Calculated properties

According to WC, Au3Ag2Sn in C2/m, monoclinic (remark: doubtful) has a density of states within about 0.2 eV of the Fermi level of 0.242 states/eV per atom. According to DFT-r2SCAN, Cu in Fm-3m has a density of states within about 0.2 eV of the Fermi level of 0.280 states/eV per atom and a mean Fermi velocity of 11.57 10⁵ m/s. At the DFT-PBEsol level, TaHfC2 in R-3m, rhombohedral (on the lattice of TaNbC2) shows a density of states within about 0.2 eV of the Fermi level of 0.262 states/eV per atom, a mean Fermi velocity of 7.743 10⁵ m/s, a Drude plasma energy (mean over directions) of 6.477 eV, a Drude plasma energy (in the basal plane) of 6.342 eV, a Drude plasma energy (along c) of 6.738 eV and a resistivity times mean free path, ρλ (mean over directions) of 9.685 10⁻¹⁶ Ω m². At the WC level, TiTaC2 in Pmmn (+1.5% shear strain between [001] and [100]) shows a density of states within about 0.2 eV of the Fermi level of 0.305 states/eV per atom. At the DFT-PBEsol level, Ti2NBr in P-6m2, hexagonal (-2% biaxial strain in the (0001) plane) shows a density of states within about 0.2 eV of the Fermi level of 0.551 states/eV per atom, a mean Fermi velocity of 2.976 10⁵ m/s, an energy relative to the unstrained cell of 12.72 meV/atom and a mean in-plane stress, positive in tension of -8.027 GPa. At the revPBE+SOC level, Cd2Sn2S3Te in Pmmm, orthorhombic shows a density of states within about 0.2 eV of the Fermi level of 0.201 states/eV per atom. At the revTPSS level, PbCdTe2 in P-6m2, hexagonal (at 3 GPa) shows a density of states within about 0.2 eV of the Fermi level of 0.471 states/eV per atom. According to DFT-PBEsol, Zr2Si3C3Sn2 in P3m1, trigonal (at 4 GPa) has a density of states within about 0.2 eV of the Fermi level of 0.512 states/eV per atom. At the SCAN level, HfTiCSi in R3m, rhombohedral (+4.5% biaxial strain in the (0001) plane, other dimensions held) shows a density of states within about 0.2 eV of the Fermi level of 0.471 states/eV per atom and a mean Fermi velocity of 4.607 10⁵ m/s. Measurements on unstrained CrNiAs (P-62m) find an ordered moment of 1.25 μB (powder, for Cr, neutron diffraction). According to DFT-r2SCAN, CrNiAs in P-62m, hexagonal (+6.75% shear strain between [11-20] and [1-100]) has a density of states within about 0.2 eV of the Fermi level of 0.269 states/eV per atom, a spin polarisation near the Fermi level of 9.09 % and a largest spin moment on one atom of 3.369 μB. At the DFT-PBE level, PdAuSn2 in P-3m1, trigonal (+0.75% uniaxial strain along [0001]) shows a density of states within about 0.2 eV of the Fermi level of 0.379 states/eV per atom, a mean Fermi velocity of 8.891 10⁵ m/s, an energy relative to the unstrained cell of 0.460 meV/atom and a uniaxial stress, positive in tension of 0.704 GPa. In the lab, Au (Fm-3m) shows a shear modulus of 28.2 GPa (polycrystal), a Young's modulus of 78 GPa (fcc), a C11 of 186 GPa (fcc) and a C12 of 162.8 GPa (A1, single crystal, 298 K, adiabatic). According to DFT (LDA), Au has a density of states within about 0.2 eV of the Fermi level of 0.279 states/eV per atom, a mean Fermi velocity of 13.49 10⁵ m/s, a shear modulus (Hill average) of 25.47 GPa, a Young's modulus (Hill average) of 73.23 GPa, an elastic constant C11 of 213.5 GPa and an elastic constant C12 of 185.3 GPa.